Simulation summary

Task: estimate the r²SCAN result for ZrCu4Ga (F-43m).
Answer: volume 13.7 Å³/atom

Task: estimate the optB86b-vdW result for TaNiCo4 (F-43m).
Answer: volume 11.6 Å³/atom

Task: estimate the TPSSh result for rhombohedral BaSrBiBr (R3̄m, No. 166).
Answer: volume 42.5 Å³/atom

Q: What does r²SCAN give for Cd3HgZn2Te6 (P3m1) (at 1 GPa)?
A: The volume is 32.3 Å³/atom.

Task: estimate the GGA-PBEsol result for monoclinic V₁₀InGa (C2/m, No. 12) (+2% biaxial strain in the (100) plane).
Answer: volume 13.9 Å³/atom

Q: What does MACE-MPA-0+D3(BJ) (machine-learned potential) give for monoclinic AlInSi₂S₆ (Cm, No. 8)?
A: The volume is 21.0 Å³/atom.

Task: estimate the GGA-PBEsol result for rhombohedral MgHgO₂ (R3̄m, No. 166) (-1% uniaxial strain along [1-100]).
Answer: volume 13.3 Å³/atom

Q: What does GGA-PBEsol give for monoclinic NiPdAg₂O₄ (P2/m, No. 10)?
A: The volume is 12.4 Å³/atom.

Q: What does PET-OMat-S (machine-learned potential) give for trigonal Fe₂Si (P3̄m1, No. 164)?
A: The volume is 10.7 Å³/atom.

Q: What does r²SCAN give for orthorhombic GaAlAsSb (Pmm2, No. 25)?
A: The volume is 25.9 Å³/atom.

Q: What does r²SCAN give for Sr2Mo4Si3GeC2 (I4mm)?
A: The volume is 16.7 Å³/atom.

Task: estimate the r²SCAN+SOC result for tetragonal Ti₃Mo₂Al (P4/mmm, No. 123).
Answer: volume 16.0 Å³/atom

Task: estimate the r²SCAN-L result for tetragonal SrPtZnAl₂ (I4mm, No. 107).
Answer: volume 20.3 Å³/atom

Task: estimate the SG4 result for trigonal Sn₆STe₅ (P3̄m1, No. 164) (at 3 GPa).
Answer: volume 27.7 Å³/atom

Q: What does HSE give for Y6WO12 (R-3)?
A: The volume is 13.4 Å³/atom.
In experiments on it, the volume is 13.48 Å³/atom (diffraction).

Q: What does GGA-PBEsol give for hexagonal TiNbC₂ (P6̄m2, No. 187)?
A: The volume is 12.4 Å³/atom.

Task: estimate the HSE result for monoclinic ScFePt₂ (C2/m, No. 12).
Answer: volume 15.6 Å³/atom

Task: estimate the rVV10 result for InGa3Te2S2 (P3m1).
Answer: volume 28.1 Å³/atom

Q: What does GGA-PBEsol give for SiGe7 (P-4m2) (at 4 GPa)?
A: The volume is 21.5 Å³/atom.

Q: What does HSE give for tetragonal WZnAl₂ (I4̄m2, No. 119) (-1% biaxial strain in the (001) plane)?
A: The volume is 14.4 Å³/atom.

Task: estimate the vdW-DF result for rhombohedral PbMoF₆ (R3̄, No. 148) (remark: doubtful: it relaxed to a cell whose proportions differ from the given one's by over 8%).
Answer: volume 17.0 Å³/atom

Q: What does PBEsol+D3(BJ) give for MgCd2S2Se (Imm2)?
A: The volume is 24.4 Å³/atom.

Task: estimate the HSE result for tetragonal YGaAl₂ (P4/mmm, No. 123).
Answer: volume 19.0 Å³/atom

Task: estimate the HISS result for ScGa4AlP6 (P3m1).
Answer: volume 21.0 Å³/atom